Computed values

In experiments on MoTe2 (P63/mmc), the electron affinity is 4.14 eV (film, 5.6 nm, UPS valence edge combined with the Tauc gap). According to r2SCAN, a free-standing 2D crystal of 2H-MoTe2 (layer count 3) has an electron affinity of 3.9 eV.

According to r2SCAN, a neutral silicon vacancy (V_Si) (site 6 of 9) in monoclinic SnSi9 (tin silicide) (Cm) (supercell of 30 atoms) (remark: doubtful: the moment doesn't fit the electron count, so bands are partly filled on this k-mesh) has a net spin moment of the cell of 0.667 μB and a largest spin moment on one atom of 0.087 μB.